DFT results

* yuanjiangite (AuSn), at 1 GPa: GGA-PBE volume 23.8 Å³ per atom; vs observed: AuSn (P63/mmc) at ambient pressure: volume 22.35 Å³/atom (diffraction)
* In2GaSb2As (Imm2): r2SCAN meta-GGA volume 30.5 Å³ per atom
* Cd₄SnS₃Te₂ (I4mm, No. 107), at 1.5 GPa: r2SCAN meta-GGA volume 24.0 Å³ per atom
* rutile GeO₂: PBE+U volume 9.7 Å³ per atom; vs observed: volume 9.21 Å³/atom (diffraction)
* BiTe (P3̄m1, No. 164): r2SCAN+D4 volume 35.1 Å³ per atom; vs observed: volume 33.89 Å³/atom (diffraction)
* ordered Al₀.₄Ga₀.₆P (R3m, No. 160): GFN1-xTB (tight binding) volume 22.0 Å³ per atom
* YSc₂In₂N₅ (Imm2, No. 44), -1% biaxial strain in the (001) plane: r2SCAN meta-GGA volume 12.4 Å³ per atom
* LiAlO₂ (P4₁2₁2, No. 92), +0.5% biaxial strain in the (001) plane: rigid-ion Morse (force field) volume 10.1 Å³ per atom; vs observed: unstrained LiAlO2 (P41212): volume 10.43 Å³/atom (345 K, diffraction)
* ordered CsNiCl₁.₅I₁.₅ (Cm, No. 8), -0.5% uniaxial strain along [001]: CHGNet 0.3.0+D3(BJ) (machine-learned potential) (remark: doubtful) volume 31.4 Å³ per atom
* CuSnO₃ (R3̄, No. 148): GGA-PBE (remark: not the ground state) volume 11.7 Å³ per atom
* Ti2VMn2Zn3 (Amm2): MACE-MPA-0 (machine-learned potential) volume 14.3 Å³ per atom
* ordered Ba₀.₅Sr₀.₅ZrO₃ (Amm2, No. 38): rigid-ion Morse (force field) (remark: doubtful) volume 14.6 Å³ per atom
* NbWS₄ (Cm, No. 8), -2.4% biaxial strain in the (100) plane: PBE+D3(BJ) volume 17.0 Å³ per atom
* CuAu-I Ga₀.₅Al₀.₅As: GGA-PBEsol volume 22.8 Å³ per atom
* Fe₂Ni₃Zn (P4/mmm, No. 123): MACE-MPA-0 (machine-learned potential) volume 11.6 Å³ per atom
* BaAl₄ (I4/mmm, No. 139), at 2 GPa: SCAN volume 22.6 Å³ per atom
* KZn₂BO₃Cl₂ (R32, No. 155), +1.6% biaxial strain in the (0001) plane: PET-OMat-S (machine-learned potential) volume 21.8 Å³ per atom
* Zr₂InC MAX phase: DFT-LDA volume 17.5 Å³ per atom
* Ba₂SrTi₃O₉ (Pm, No. 6): r2SCAN meta-GGA volume 12.6 Å³ per atom
* wurtzite GaSb, +1.2% uniaxial strain along [11-20]: PBE+D3 volume 29.8 Å³ per atom
* ZnSnO₂ (P4mm, No. 99), at 1 GPa: PBE+D3(BJ) volume 16.0 Å³ per atom
* 15R-ZnS (R3m, No. 160): DFT-LDA volume 18.6 Å³ per atom; vs observed: volume 19.85 Å³/atom (15-layer polytype, diffraction)
* WPt₂Si₃ (Pmc2₁, No. 26): GGA-PBEsol volume 14.6 Å³ per atom
* CsCl-type ScRu, -3.6% uniaxial strain along [001]: GGA-PBEsol volume 15.7 Å³ per atom; vs observed: unstrained ScRu (Pm-3m): volume 16.43 Å³/atom (diffraction)